trigonal Ge<sub>2</sub>Si [#156]
functional: MS0
heat of formation: 0.03 eV per atom

Ta2ZrAsP2 [Amm2]
functional: PET-MAD-S 1.6 (machine-learned potential)
isotropic shear modulus μ (Hill approximation): 107.1 GPa
E<sub>VRH</sub>: 261.6 GPa
Poisson's ratio from the Hill-averaged bulk and shear moduli: 0.221
polycrystalline longitudinal sound velocity: 5.610 km s⁻¹
transverse sound velocity v<sub>t</sub> of the polycrystalline aggregate: 3.357 km s⁻¹
θ<sub>D</sub> from elastic constants: 428.6 K

tetragonal BiOPSr<sub>4</sub> [#107]
functional: DFT-HSE06
calculated band gap: 1.71 eV

tetragonal ordered HgS<sub>0.25</sub>Se<sub>0.5</sub>Te<sub>0.25</sub> [#115]
functional: PET-OMat-S (machine-learned potential)
average volume per atom: 31.3 Å³/atom

orthorhombic GeS [#62]
functional: r²SCANh
calculated band gap: 1.84 eV
experiment: band gap = 1.69 eV (orthorhombic layered, 80 K, optical absorption)

tetragonal AgAl<sub>2</sub>AuLa<sub>8</sub> [#139]
functional: optB88-vdW
DOS within ~0.4 eV of E<sub>F</sub>: 1.106 states/eV per atom

monoclinic BeHgS<sub>2</sub>Se<sub>2</sub>Zn<sub>2</sub> [#3]
functional: HISS
K<sub>0</sub>: 74 GPa

PtAu2Zn3 [P4/mmm]
functional: DFT-r2SCAN
average volume per atom: 15.1 Å³/atom

monoclinic ordered Cd<sub>0.5</sub>Zn<sub>0.5</sub>AlInO<sub>4</sub> [#8]
functional: Hartree-Fock
Poisson's ratio from the Hill-averaged bulk and shear moduli: 0.321
polycrystalline longitudinal sound velocity: 6.365 km s⁻¹
transverse sound velocity v<sub>t</sub> of the polycrystalline aggregate: 3.269 km s⁻¹
θ<sub>D</sub> from elastic constants: 476.2 K

Ba2MnTeO6 [Fm-3m], +1.5% biaxial strain in the (001) plane
functional: MACE-MPA-0 (machine-learned potential)
remark: not the ground state; without LO-TO splitting
highest optical phonon frequency at Γ: 656 cm⁻¹

tetragonal Ba<sub>3</sub>O<sub>7</sub>Ti<sub>2</sub> [#139]
functional: DFT-r2SCAN
remark: doubtful
hole eff. mass (directional harmonic avg.): 5.254 m_e

trigonal S<sub>3</sub>SeSnV [#156], on the lattice of SnTaS3Se
functional: rVV10
remark: without LO-TO splitting
highest optical phonon frequency at Γ: 322 cm⁻¹